Simulation summary

[PET-OMat-S (machine-learned potential)] TaVN2 [Amm2]: cell volume per atom = 9.9 Å^3/atom
[PBEsol] Mg3Sb2P4 [P-43m], +1.2% biaxial strain in the (001) plane: cell volume per atom = 25.5 Å^3/atom
[PBEsol+D3(BJ)] MoSi2-type Au2Al: cell volume per atom = 15.8 Å^3/atom
[PBEsol] CuPt-ordered Ga0.5Al0.5As, +3.6% uniaxial strain along [0001], other dimensions held: calculated VBM–CBM gap = 0.56 eV
[PBEsol+SOC] Ca2Mg2HfScGe4 [Amm2], -1.6% biaxial strain in the (001) plane: near-Fermi-level density of states (DOS, window half-width ≈ 0.2 eV) = 0.366 states/eV per atom
[revPBE] Cs2AuBiI6 [P4/mmm] (remark: doubtful: it includes the strain energy of another functional's geometry): formation energy from the elements = -0.76 eV/atom
[PBEsol] GeZrO3 [P4mm]: cell volume per atom = 13.8 Å^3/atom
[EAM (force field)] Fe2Pt3Pd3 [P4mm]: G_H = 70.41 GPa, Young's modulus (Voigt–Reuss–Hill average) = 191.7 GPa, elastic modulus C11 = 291.0 GPa, elastic modulus C12 = 202.6 GPa, elastic modulus C13 = 200.2 GPa, elastic modulus C33 = 287.3 GPa
[vdW-DF-cx] ZrO2 (zirconia) [P42/nmc]: cell volume per atom = 11.2 Å^3/atom; vs observed: volume = 11.13 Å³/atom (diffraction)
[PBE] Ge2N2O [Cmc21], +1.2% uniaxial strain along [001]: electron band mass = 0.31 m_e
[LDA] Sc2InN3 [P-3m1]: elastic modulus C33 = 402.7 GPa, elastic modulus C44 = 107.4 GPa, Hill-averaged Poisson ratio = 0.247, longitudinal sound speed in the polycrystalline material = 8.059 km/s, aggregate shear-wave velocity V_S = 4.670 km/s, θ_D from elastic constants = 686.0 K
[PET-OMAD-S (machine-learned potential)] beta-strontium cyanamide [R-3m]: cell volume per atom = 16.8 Å^3/atom; vs observed: volume = 17.12 Å³/atom (293 K, diffraction)
[PBE+D2] Sb3B5N8 [Pmm2], at 1 GPa: near-Fermi-level density of states (DOS, window half-width ≈ 0.4 eV) = 0.324 states/eV per atom
[GW (G0W0@PBE)] Na2GeO3 [Cmc21]: calculated direct gap E_g,dir = 5.917 eV
[PW91] beta-GaAlO3 [C2/m]: calculated direct gap E_g,dir = 3.280 eV; vs observed: GaAlO3 (alloy, R-3c): band gap = 6.45 eV (film, XPS energy-loss onset)
[PBE] CaBrCl (calcium bromide chloride) [P2/m], +2.4% biaxial strain in the (001) plane: electron band mass = 0.67 m_e